Calculated properties

tetragonal ZrSiO4 (zirconium orthosilicate) in I41/amd by r²SCAN+D4 => enthalpy of formation -3.47 eV/atom; vs expt.: formation enthalpy -2023.8 kJ/mol (zircon, 298 K)
C15 Al2Ca in Fd-3m by OFR2 => enthalpy of formation -0.35 eV/atom; vs expt.: formation enthalpy -0.346 eV/atom
hexagonal Sc5Si3 in P63/mcm by PBE+D3 => a 7.807 Å, unit-cell parameter c 5.725 Å; vs expt.: a = 7.861, c = 5.812 Å (cell quoted from ICSD entry 23932)
zircon-type lutetium orthovanadate in I41/amd by r²SCAN+D4 => enthalpy of formation -3.29 eV/atom
otavite (CdCO3) in R-3c by SCAN => orientation-averaged shear modulus G 35.3 GPa, Young's modulus (isotropic average) 95.4 GPa, polycrystalline Poisson's ratio ν 0.352, C11 195 GPa, C12 101 GPa, C13 81.4 GPa
tetragonal MnO4Pb2 in P-421c by DFT-PBEsol => cell volume per atom 14.9 A^3/atom; vs expt.: volume 14.98 Å³/atom (diffraction)
calcite-type manganese(II) carbonate by DFT-PBE => orientation-averaged shear modulus G 40.1 GPa, Young's modulus (isotropic average) 105 GPa, polycrystalline Poisson's ratio ν 0.313, C11 184 GPa, C12 80.7 GPa, C13 59.8 GPa; vs expt.: C11 224 GPa (Brillouin scattering), C12 93 GPa (Brillouin scattering), C13 76 GPa (Brillouin scattering)
hexagonal holmium manganite in P63cm by PBE+D3 => C33 328 GPa, C44 93.4 GPa, C66 55.8 GPa
ilmenite NaBiO3 in R-3 by SCAN => a 5.580 Å, unit-cell parameter c 15.776 Å; vs expt.: a = 5.56, c = 16.02 Å (diffraction)
cubic Fe2GaMn in Fm-3m by revPBE => spin moment at the Fe site 0.00 μ_B, spin moment at the Mn site 2.38 μ_B
CaFeSi2O6 in C2/c by r²SCAN+U, with HSE06's ε∞ => static k value 9.1; vs expt.: static permittivity 9 (hedenbergite)
tetragonal thallium indium ditelluride by r²SCANh => cell volume per atom 34.0 A^3/atom; vs expt.: volume 32.38 Å³/atom (diffraction)